formula & symmetry & method & calculated minimum direct energy gap [eV] & calculated band gap in the presence of spin-orbit coupling [eV] & observed \\
\hline
C$_{14}$H$_9$BrOS & P2$_1$ & HSE06 & 4.18 & 4.08 & - \\
ZnV$_2$O$_6$ & P$\bar{1}$ & HSE06 & 3.85 & 3.67 & ZnV2O6 (C2/m): smallest direct gap = 2.6 eV (powder, diffuse reflectance), band gap = 2.09 eV (powder, diffuse reflectance) \\